First-principles data

Rb4CrS4 (space group P42/nmc) was studied in HSE06, where its calculated band-gap energy equals 2.31 eV. In the lab, In2Mo15Se19 (R-3c) shows a volume of 21.87 Å³/atom (diffraction). Within r²SCAN, In2Mo15Se19 (space group R-3c) is found to have an atomic volume of 22.5 Å3/atom.